Computed values

optB86b-vdW predicts that cotunnite-type ZrO2 (Pnma) has a calculated band gap Eg of 2.97 eV. As measured, ZrO2 (phase not stated) has a band gap of 5.8 eV (gate oxide).

PET-OMAD-S (machine-learned potential) gives Ti4W2NbMoSi8 (Amm2) a formation enthalpy of -0.43 eV/atom.

PET-OMat-S (machine-learned potential) gives Cd2HgS3 (P3m1) an incompressibility of 52 GPa.

DFT (r2SCAN) gives a neutral arsenic vacancy (site 1 of 2) in In5As2Sb3 (Cm) (vs. pure elements, 30 atoms/cell) (remark: doubtful) an E_form of 2.56 eV.

PBE+D3(BJ) predicts that ZnCdO2 (P4/mmm) has a density of states within about 0.4 eV of the Fermi energy of 0.040 states/eV per atom.

RPBE gives the Ag3Cd (0001) surface (P6_3/mmc) (4.8-Å-thick slab) (remark: doubtful: it includes the strain energy of another functional's geometry) a surface formation energy of 0.42 J/m2.

DFT (r2SCAN) predicts that the (100) surface of IrCoGeSi (P21) (9.3 Å film) (remark: doubtful: it includes the strain energy of another functional's geometry) has a surface formation energy of 1.67 J/m2.

DFT-PBE gives the B2 NiAl (1 1 0) surface (Pm-3m) (10.2-Å-thick slab) a density of states within about 0.2 eV of the Fermi energy of 0.511 states/eV per atom.

PBE+D3(BJ) predicts that Br substituting for Te (next to 1 Pt and 2 Ti) in TiPtSe2Te2 (Pm) (1 in 8) has a density of states within about 0.4 eV of the Fermi energy of 0.284 states/eV per atom.

HSE06@PBE predicts that Al5InP3As3 (Cm) has a calculated lowest direct band-gap energy E_dir of 2.352 eV.

DFT-PBEsol gives Ni substituting for Ir in IrCo2 (P-3m1) (under -0.8% of biaxial strain in the (0001) plane, 25% Ni) a density of states within about 0.4 eV of the Fermi energy of 1.121 states/eV per atom, a spin polarization near the Fermi level of -26.20 %, a M_tot per cell of 13.67 μB and a max. atomic spin moment ms of 1.687 μB.

rev-vdW-DF2 predicts that the WMoN2 (1 0 0) surface (Imm2) (4.3-Å-thick slab) has a density of states within about 0.2 eV of the Fermi energy of 0.657 states/eV per atom.

DFT (r2SCAN) predicts that CrTaO4 (I4_1md) has a max. atomic spin moment ms of 2.837 μB.

DFT (r2SCAN) gives gallium on the tin site (site 3 of 4) in Au3Cu5Sn8 (P2/m) (12.5% Ga-doped) a density of states within about 0.4 eV of the Fermi energy of 0.327 states/eV per atom.

DFT (LDA) predicts that an isolated sheet of VSeTe (P-3m1) (number of layers: 3) has a max. atomic spin moment ms of 1.076 μB.

hybrid DFT (HSE06) predicts that Si4Ge3Sn (Pm) (biaxially strained by +0.75% in the ordered crystal's own (100) plane) has a calculated energy gap between occupied and unoccupied states of 0.056 eV.

DFT-PBEsol gives the (001) surface of TiO2(B) (C2/m) (18.8 Å film) a surface formation energy of 0.56 J/m2. Experimentally, TiO2 (rutile, P42/mnm) has a mean surface energy of 2.2 J/m² (surface enthalpy).

rev-vdW-DF2 gives a neutral carbon vacancy in CV2 (P-3m1) (27-atom supercell) a density of states within about 0.4 eV of the Fermi energy of 0.756 states/eV per atom.

WC gives the oP10-FeB4 (0 1 0) surface (10.5-Å-thick slab) a density of states within about 0.2 eV of the Fermi energy of 0.257 states/eV per atom.

DFT-PBEsol gives the hcp Ir (10-10) surface (7.1-Å-thick slab) a surface formation energy of 2.66 J/m2.

DFT-PBEsol gives Sb2GaAl2As5 (Cm) a volume per atom of 24.9 Å³/atom.

HSE06@PBE gives a sheet of Sb2SeTe2 (Pm) (2 layers) a calculated band gap Eg of 0.60 eV. Experimentally, bulk Sb2SeTe2 (alloy, R-3m) has a band gap of 0.24 eV (300 K, infrared transmission).

DFT-PBE predicts that CdHgMgZnSe4 (Aem2) has a volume per atom of 27.6 Å³/atom.

optB86b-vdW gives a slab cut parallel to the (110) plane of PdZnAl (thickness of about 8 Å, with substitution of the outermost Zn by Ag) a density of states within about 0.2 eV of the Fermi energy of 0.422 states/eV per atom.

DFT (LDA) predicts that niobium on the hafnium site (15-fold site) in Hf5Si3 (P6_3/mcm) (10% Nb-doped) has a density of states within about 0.4 eV of the Fermi energy of 0.574 states/eV per atom.

DFT-PBEsol predicts that the Al3GaP4 (0 1 0) surface (Cm) (9.6-Å-thick slab) has an ionisation energy of 5.72 eV.

DFT-PBE gives the ZrBrCl (1 0 0) surface (P4/nmm) (4.6-Å-thick slab) a surface formation energy of -0.13 J/m2.

rev-vdW-DF2 predicts that a neutral tungsten-on-tantalum antisite in TaWS2Se2 (P3m1) (24-atom supercell) (remark: doubtful) has a density of states within about 0.4 eV of the Fermi energy of 0.292 states/eV per atom.

DFT (r2SCAN) predicts that PbGeC2 (P3m1) has an arithmetic mean of the Voigt and Reuss shear moduli of 94.36 GPa, a Hill-averaged Young's modulus of 228.4 GPa, a c11 of 263.7 GPa, a c12 of 69.85 GPa, a c13 of 46.18 GPa and a c33 of 333.7 GPa.

DFT-PBEsol predicts that TiIn (Imma) has a density of states within about 0.4 eV of the Fermi energy of 0.851 states/eV per atom, a Drude ħω_p (rms average over x, y and z) of 2.948 eV and a ⟨ρλ⟩ (orientational average) of 19.05 10⁻¹⁶ Ω m².

DFT-PBE gives the TaAs2 (1 0 0) surface (C2/m) (4.1-Å-thick slab) a work function of 5.10 eV.

PET-OMat-S (machine-learned potential) gives copper on the nickel site (site 2 of 3) in FeNiB (Amm2) (1 of 8 replaced) a substitution energy of 0.66 eV.